How well do first-principles methods describe body-centered cubic Tl?

### C11
| source | value | notes |
|---|---|---|
| vdW-DF-cx | 39.78 GPa | calculated |
| rev-vdW-DF2 | 34.81 GPa | calculated |
| MACE-MPA-0 (machine-learned potential) | 22.06 GPa | calculated |
| PET-OMat-S (machine-learned potential) | 32.67 GPa | calculated |
| PET-OMAD-S (machine-learned potential) | 35.66 GPa | calculated |
| r2SCAN | 36.83 GPa | calculated |
| PBEsol | 41.18 GPa | calculated |
| PET-MAD-S 1.6 (machine-learned potential) | 29.31 GPa | calculated |
| r2SCAN+rVV10 | 40.74 GPa | calculated |
| PBE | 30.6 GPa | calculated |
| LDA | 48.3 GPa | calculated |
| experiment | 43 GPa | at 523 K, by inelastic neutron scattering |

### Volume
| source | value | notes |
|---|---|---|
| r2SCAN | 30 Å³/atom | calculated |
| SCAN | 29.37 Å³/atom | calculated |
| MACE-MPA-0 (machine-learned potential) | 31.68 Å³/atom | calculated |
| revPBE | 33.53 Å³/atom | calculated |
| CHGNet 0.3.0 (machine-learned potential) | 31.38 Å³/atom | calculated |
| PBE+D3(BJ) | 29.47 Å³/atom | calculated |
| PET-OMAD-S (machine-learned potential) | 28.49 Å³/atom | calculated |
| vdW-DF-cx | 28.63 Å³/atom | calculated |
| PBE | 31.38 Å³/atom | calculated |
| LDA | 27.16 Å³/atom | calculated |
| PET-MAD-S 1.6 (machine-learned potential) | 30.54 Å³/atom | calculated |
| r2SCAN+D3(BJ) | 29.08 Å³/atom | calculated |
| PET-OMat-S (machine-learned potential) | 31.39 Å³/atom | calculated |
| PBEsol | 28.55 Å³/atom | calculated |
| experiment | 29.25 Å³/atom | diffraction |

### Lattice constant a
| source | value | notes |
|---|---|---|
| PBE | 3.974 Å | calculated |
| PBEsol | 3.851 Å | calculated |
| experiment | 3.879 Å | β, cI2, above 230 °C |
| experiment | 3.875 Å | β, bcc (A2) |
| experiment | 3.882 Å | β, bcc (A2), phase stable above 231 C |
| experiment | 3.88 Å | β, bcc |